Simulation summary

TiIn3 (space group I4/mmm)
functional: HISS
calculated band gap: 0.00 eV

magnesium silver indium selenide MgAgInSe$_{3}$ (space group Cm, No. 8)
functional: MACE-MPA-0 (machine-learned potential)
formation energy: -0.69 eV/atom

intermetallic HfCuAg$_{3}$Zn (space group R3m, No. 160)
functional: PET-OMat-S (machine-learned potential)
volume: 17.4 Å³/atom

Hg$_{7}$Se$_{2}$Te$_{5}$ (space group R3m, No. 160)
functional: PET-MAD-S 1.6 (machine-learned potential)
formation energy: -0.22 eV/atom

strontium manganese oxide Sr$_{2}$MnO$_{3}$ (space group Immm, No. 71), under uniaxial strain of +1% in the [010] direction
functional: AM05
net magnetic moment: 0.58 μB/atom

Cs2Ni2CoS4 (space group Fmmm)
functional: DFT-r2SCAN
net magnetic moment: 0.11 μB/atom

elpasolite cesium silver bismuth bromide
functional: DFT-r2SCAN
volume: 36.5 Å³/atom

intermetallic Nb$_{2}$VAu$_{2}$ (space group I4/mmm, No. 139)
functional: MACE-MPA-0 (machine-learned potential)
remark: without LO-TO splitting
highest zone-center phonon frequency: 184 cm-1

intermetallic Y$_{2}$PtCu (space group P4/mmm, No. 123)
functional: DFT-r2SCAN
calculated band gap: 0.00 eV

Li$_{2}$PbGeTe$_{3}$Se (space group Cm, No. 8)
functional: MACE-MPA-0 (machine-learned potential)
volume: 30.2 Å³/atom

intermetallic InCu$_{3}$ (space group P-6m2, No. 187)
functional: DFT-HSE06
volume: 15.1 Å³/atom

cadmium cobalt oxide CdCo$_{3}$O$_{4}$ (space group R3m, No. 160)
functional: DFT-r2SCAN
remark: not the ground state
largest spin moment on one atom: 2.526 μB

Pb5S2Se2Te (space group R3m)
functional: HISS
lowest optical phonon at the zone centre (negative if imaginary): -25.10 cm⁻¹

beryllium palladium oxide Be$_{2}$PdO$_{4}$ (space group Cmmm, No. 65)
functional: DFT-r2SCAN
remark: without LO-TO splitting
highest zone-center phonon frequency: 744 cm-1

InGa$_{3}$As$_{3}$N (space group Pm, No. 6), under uniaxial strain of +2.4% in the [001] direction
functional: PET-MAD-S 1.6 (machine-learned potential)
remark: without LO-TO splitting
highest zone-center phonon frequency: 533 cm-1

TiMoGe (space group I4/mmm)
functional: MACE-MPA-0 (machine-learned potential)
remark: doubtful: the cell is unstable against strain in DFT
shear modulus (Hill average): 45.01 GPa
Young's modulus (Hill average): 124.2 GPa
elastic constant C11: 211.4 GPa
elastic constant C12: 204.2 GPa
elastic constant C13: 100.8 GPa
elastic constant C33: 309.9 GPa

CsRb$_{2}$InBr$_{2}$Cl$_{2}$ (space group P2/m, No. 10)
functional: DFT-PBEsol
mean electron effective mass: 0.68 m_e

HfGe$_{3}$O$_{8}$ (space group P2/m, No. 10)
functional: DD-PBE0
calculated smallest direct gap: 4.037 eV

intermetallic NbLiCu$_{4}$ (space group F-43m, No. 216)
functional: optB86b-vdW
formation energy: 0.14 eV/atom

nickel tungsten boride NiW$_{3}$B$_{4}$ (space group Cm, No. 8)
functional: PBEsol+DMFT
largest lasting moment of a d shell in the paramagnet: 0.060 μB
largest instantaneous moment of a d shell: 1.046 μB
mass enhancement of the quasiparticles: 1.082

intermetallic MgRh$_{5}$ (space group P-62m, No. 189), (0001) plane strained biaxially by +1%
functional: MACE-MPA-0 (machine-learned potential)
energy relative to the unstrained cell: 3.272 meV/atom
mean in-plane stress, positive in tension: 3.555 GPa

magnesium cadmium mercury selenide MgCdHg$_{2}$Se$_{4}$ (space group I-42m, No. 121)
functional: DFT-HSE06
calculated band gap: 1.09 eV

potassium gallium fluoride KGa$_{2}$F$_{7}$ (space group Cmmm, No. 65)
functional: DFT-PBEsol
static dielectric constant: 13.5

tetragonal zircon bismuth vanadate (space group I4$_{1}$/amd, No. 141), under uniaxial strain of +0.8% in the [100] direction
functional: DFT-PBEsol
lowest optical phonon at the zone centre (negative if imaginary): 70.59 cm⁻¹

divanadium hydride (V$_{2}$H) (space group C2/m, No. 12)
functional: DFT-r2SCAN
lattice constant a: 4.424 Å
lattice constant b: 2.933 Å
lattice constant c: 4.424 Å
density: 6.000 g/cm³
mean distance to the nearest neighbour: 1.781 Å
β of the conventional cell: 97.16 °
measured: a = 4.457, b = 3.002, c = 4.476 Å (powder, 300 K, on the paper's own axes)

potassium sodium strontium bromide KNaSr$_{2}$Br$_{6}$ (space group R3, No. 146)
functional: DD-PBE0+SOC
calculated band gap: 7.22 eV

H$_{2}$InBr$_{5}$ (space group P1, No. 1)
functional: rVV10
remark: without LO-TO splitting
highest zone-center phonon frequency: 2223 cm-1

BaRa2PbF8 (space group P4/mmm)
functional: WC
mean electron effective mass: 1.09 m_e

YScGe2O7 (space group C2)
functional: MACE-MPA-0 (machine-learned potential)
formation energy: -2.74 eV/atom

magnesium lead selenide Mg$_{3}$PbSe$_{4}$ (space group I-42m, No. 121)
functional: DFT-PBEsol
remark: without LO-TO splitting
highest zone-center phonon frequency: 285 cm-1

strontium tin sulfide SrSnS$_{2}$ (space group P4/mmm, No. 123)
functional: DFT-PBEsol
shear modulus (Hill average): 29.70 GPa
Young's modulus (Hill average): 76.04 GPa
elastic constant C11: 99.46 GPa
elastic constant C12: 55.03 GPa
elastic constant C13: 18.18 GPa
elastic constant C33: 137.1 GPa

hafnium tantalum platinum sulfide HfTa$_{2}$Pt$_{2}$S$_{10}$ (space group C2/m, No. 12), (100) plane strained biaxially by +1.5%
functional: rVV10
volume: 21.0 Å³/atom